Simulation summary

GGA-PBEsol run on FeNi2MgN (P4/mmm) finished: computed band gap Eg = 0.00 eV
GGA-PBEsol run on Mg3Y6CuNi2 (Cmmm) finished: computed band gap Eg = 0.00 eV
N12 run on Hf2GeS4Se2 (Cm), on the lattice of Hf2ZrS4Se2 finished: computed band gap Eg = 0.32 eV
PBEsol+DMFT run on Ti3Pt (Pm-3n), -2% biaxial strain in the (111) plane finished: computed band gap Eg = 0.00 eV [lab value: unstrained Ti3Pt (A15, Pm-3n): band gap = 0 eV (a metal, no gap)]
DD-r2SCANH run on Ca2SnSe3 (P-3m1) finished: computed band gap Eg = 2.13 eV
HSE06 hybrid DFT run on Cs2GeP2 (Ibam), -2.4% biaxial strain in the (100) plane finished: computed band gap Eg = 1.92 eV
r2SCAN+D3(BJ)-ATM+SOC run on SrSbH (P21/m) finished: computed band gap Eg = 0.19 eV
DD-PBE0 run on RbAlF4 (P4/mmm) finished: computed band gap Eg = 13.14 eV
TPSSh run on Rb2AcYTe4 (P2/m) finished: computed band gap Eg = 2.20 eV
SCAN run on VRuPtPd (Pmmm), on the lattice of TaRuPtPd finished: computed band gap Eg = 0.00 eV
rVV10 run on HBr phase III, at 1.5 GPa finished: computed band gap Eg = 4.00 eV
HSE06 hybrid DFT run on AlBiO3 (C2/m), +1% biaxial strain in the (001) plane finished: computed band gap Eg = 3.77 eV
GGA-PBEsol run on zinc-blende BeSe finished: computed band gap Eg = 2.46 eV [lab value: band gap = 4.2 eV]
r2SCAN-L run on FeCoPd2P2 (P-4m2) finished: computed band gap Eg = 0.00 eV
GGA-PBEsol run on CaZnO2 (Pnma) finished: computed band gap Eg = 2.08 eV
r2SCANh run on GaB2P2Sb (P3m1) finished: computed band gap Eg = 0.92 eV
HSEsol run on TiSTe (P-3m1), -4.5% biaxial strain in the (0001) plane finished: computed band gap Eg = 0.00 eV
HSE06 hybrid DFT run on SrIn5 (P6/mmm), +2.25% shear strain between [11-20] and [0001] finished: computed band gap Eg = 0.00 eV
r2SCAN+rVV10 run on Rb3YCl6 (R-3) finished: computed band gap Eg = 5.72 eV
PBEsol+DMFT run on V3Te2 (I4/mmm) finished: computed band gap Eg = 0.00 eV
DD-RSH-CAM run on Sb2O3 (P2_1/c), -2.4% biaxial strain in the (010) plane finished: computed band gap Eg = 3.79 eV [lab value: unstrained Sb2O3 (phase not stated): band gap = 4.2 eV]
LDA (VWN) run on RuIn3 (P4_2/mnm) finished: computed band gap Eg = 0.23 eV
HSE06 hybrid DFT run on GaAl4As2Sb3 (I-4m2) finished: computed band gap Eg = 1.60 eV
GGA-PBEsol run on Rb2AuF5 (P4/mmm) (remark: doubtful: two programs disagree under PBEsol) finished: computed band gap Eg = 0.32 eV
HSE06 hybrid DFT run on BeInAlSe4 (I-4) finished: computed band gap Eg = 2.55 eV
GGA-PBEsol run on AlRh6Si4 (P-6m2) finished: computed band gap Eg = 0.00 eV
optB88-vdW run on BaSrHf2O6 (R3) finished: computed band gap Eg = 4.49 eV
GGA-PBEsol run on stannite Cu2CdSiTe4 (I-42m), -3% uniaxial strain along [100] finished: computed band gap Eg = 0.35 eV
r2SCAN meta-GGA run on HfZrAg (I4mm) finished: computed band gap Eg = 0.00 eV
HSE06 hybrid DFT run on BaTe3 (Cmcm) finished: computed band gap Eg = 0.54 eV
GW (G₀W₀@HSE06) run on C4BiSbO6 (Cm) finished: computed band gap Eg = 4.43 eV
HSE06 hybrid DFT run on rock-salt MgO, +2.4% biaxial strain in the (110) plane finished: computed band gap Eg = 6.06 eV [lab value: unstrained MgO (rock salt, Fm-3m): band gap = 7.83 eV]